Simulation summary

ordered Ta0.5Nb0.5C (R-3m) by DFT-PBEsol -> atomic volume 11.0 Å³ per atom
ZrTaMo2Si8 (C222) by DFT-r2SCAN -> atomic volume 14.5 Å³ per atom
LaSi2TaO8 (I-4m2) by DFT-PBEsol -> atomic volume 11.7 Å³ per atom
rock-salt LiH by r²SCAN+D4 -> atomic volume 7.9 Å³ per atom [measured: volume = 8.16 Å³/atom (diffraction)]
ZrSnO4 (P21/c) by PET-OMAD-S (machine-learned potential) -> atomic volume 11.4 Å³ per atom
Y3LuN4 (Pm-3m) by DFT-PBE -> atomic volume 14.4 Å³ per atom
ordered Ge0.25Si0.75O2 (Immm) by PET-OMat-S+D3(BJ) (machine-learned potential) -> atomic volume 8.3 Å³ per atom
HfSn2S4Se2 (Cm) by PET-OMAD-S+D3(BJ) (machine-learned potential) -> atomic volume 21.8 Å³ per atom
NbSb2O7F (Cmmm) by SevenNet-0 (machine-learned potential) -> atomic volume 12.6 Å³ per atom
ordered In0.4Ga0.6As (Imm2) by DFT-PBE -> atomic volume 26.1 Å³ per atom
α-NiS (P63/mmc) by MACE-MPA-0 (machine-learned potential) -> atomic volume 13.5 Å³ per atom [measured: volume = 13.60 Å³/atom (diffraction)]
ordered Ga0.75Al0.25N (Cm) by SevenNet-l3i5+D3(BJ) (machine-learned potential) -> atomic volume 11.2 Å³ per atom
ZrSnSi2O8 (Immm) by DFT-PBE -> atomic volume 10.4 Å³ per atom
rhombohedral SbI3 (R-3) by PET-OMat-S+D3(BJ) (machine-learned potential) -> atomic volume 40.4 Å³ per atom [measured: volume = 42.20 Å³/atom (diffraction)]
TaV2Mn3Sn2 (Amm2) by PET-OMat-S (machine-learned potential) -> atomic volume 15.6 Å³ per atom
Ag3Zn (Pm-3m) by DFT-PBEsol -> atomic volume 16.0 Å³ per atom
ZnZrO3 (R3c) by rigid-ion Morse (force field) -> atomic volume 11.5 Å³ per atom
AgPtGa8 (C222) by PET-OMat-S (machine-learned potential) -> atomic volume 18.9 Å³ per atom
CuAgO (Cmme) by DFT-PBEsol (remark: doubtful: it relaxed to a cell whose proportions differ from the given one's by over 8%) -> atomic volume 14.6 Å³ per atom
Na3Pb2 (Cmmm) by PET-MAD-S 1.6 (machine-learned potential) -> atomic volume 30.8 Å³ per atom
NbVAsP (Imm2) by SevenNet-0 (machine-learned potential) -> atomic volume 16.2 Å³ per atom
Rb4PCl (Pmn21) by DFT-PBEsol -> atomic volume 39.6 Å³ per atom
BAlAs2 (P3m1) by DFT-PBEsol -> atomic volume 18.1 Å³ per atom
β-Sn by DFT-PBEsol -> atomic volume 26.8 Å³ per atom [measured: volume = 27.06 Å³/atom (298 K, diffraction)]
Ti4CN3 (P4/mmm) by DFT-PBEsol -> atomic volume 9.4 Å³ per atom
NiIn2 (I4/mcm) by DFT-PBE -> atomic volume 19.2 Å³ per atom
ordered LiBr0.5Cl0.5 (P4/mmm) by PET-MAD-S 1.6 (machine-learned potential) -> atomic volume 18.6 Å³ per atom
Nb2MnSi6 (C222) by DFT-PBE -> atomic volume 13.8 Å³ per atom
HfSn3Si2Ge2O16 (Pmm2) by DFT-PBE -> atomic volume 10.7 Å³ per atom
MgNiF4 (Cmmm) by DFT-PBE -> atomic volume 11.5 Å³ per atom
BiSbSe2Te (R3m) by PBE+D3(BJ) -> atomic volume 28.9 Å³ per atom
HgSiN2 (P3m1) by DFT-PBE -> atomic volume 12.7 Å³ per atom